First-principles data

ordered PbTe₀.₂₅Se₀.₇₅ (Pm3̄m)
functional: PBEsol
V/N: 30 Å^3/atom

Tl2O (R-3m)
functional: r²SCAN+D4
V/N: 23 Å^3/atom
expt.: volume 22.51 Å³/atom (diffraction)

MgZn3O4 (P3m1)
functional: PBE
V/N: 12 Å^3/atom

NaZnSb (P4/nmm)
functional: WC
V/N: 24 Å^3/atom
expt.: volume 24.61 Å³/atom (diffraction)

RuNiSi2 (P21)
functional: MACE-MPA-0 (machine-learned potential)
V/N: 12 Å^3/atom

PbSnTe2 (P4/mmm)
functional: PBEsol
V/N: 32 Å^3/atom

TiSiGe (P2/c)
functional: PBEsol
V/N: 15 Å^3/atom

Bi₂ScTiO₆ (R3)
functional: PBE
V/N: 13 Å^3/atom

ZrSSe (C2/m)
functional: PBE+D3(BJ)
V/N: 23 Å^3/atom

Ti₂ZrTaGe₄Si₄ (C222)
functional: PET-OMAD-S (machine-learned potential)
V/N: 15 Å^3/atom

IrCoSi2 (P21)
functional: PET-OMat-S (machine-learned potential)
V/N: 12 Å^3/atom

PtFeCo₅Ni (Immm)
functional: EAM (force field)
V/N: 11 Å^3/atom